Simulation summary

Cu3AgNb4O12 [P1, No. 1], at a pressure of 2.5 GPa; DFT (r2SCAN); mean electron mass 0.98 m_e
dimercury difluoride (HgF) [I4/mmm, No. 139], at a pressure of 0.5 GPa; HSE06+D3; calculated smallest direct gap 3.646 eV
Co4RuNi [P-6m2, No. 187]; DFT (PBEsol); lowest optical phonon at the zone centre (negative if imaginary) 85.58 cm⁻¹
UCu2Si2 [P4/nmm, No. 129]; DFT (PBEsol); net moment 0.4 μB/atom; vs observed: UCu2Si2 (I4/mmm): saturation moment per atom = 0.31 μB (single crystal, 4.2 K, magnetisation)
Ni8CuAu3 [P-6m2, No. 187]; GAM; density of states within about 0.4 eV of the Fermi level 1.515 states/eV per atom; spin polarisation near the Fermi level -72.50 %; largest spin moment on one atom 0.621 μB
In2Al5P7 [R3m, No. 160]; DFT (PBEsol); energy of formation -0.4 eV/atom
HfSc2PdCu2Zn3 [Amm2]; PET-OMat-S (machine-learned potential); volume 17 Å³/atom
SnIn2GeP4 [Fmm2], +1.5% biaxial strain in the (001) plane; PET-OMAD-S (machine-learned potential); volume 24 Å³/atom
Au8In2SnPbSb4 [Cmmm, No. 65]; SG4; volume 23 Å³/atom
Ni7Ir [P4/mmm]; DFT (PBEsol); energy of formation 0.1 eV/atom
In3Al2P3Sb2 [Imm2, No. 44], uniaxially strained by +1% along [100]; DFT (r2SCAN); calculated smallest direct gap 0.845 eV
Pb3CdSe4 [P4/mmm, No. 123], -4.5% uniaxial deformation along [110], cell otherwise fixed; MS2; density of states within about 0.2 eV of the Fermi level 0.028 states/eV per atom
Fe2Pd3Pt2Ni [Amm2, No. 38], uniaxially strained by -1.5% along [010]; MACE-MPA-0 (machine-learned potential); volume 14 Å³/atom
Pb2TiO3F2 [P4/nmm, No. 129]; DFT (PBEsol); mean electron mass 0.84 m_e
YPtPdIn [P63mc, No. 186]; hybrid DFT (HSE06); density of states within about 0.2 eV of the Fermi level 0.479 states/eV per atom
Ca2InAgTe4 [P2/m]; DFT (PBEsol); calculated band gap 0.0 eV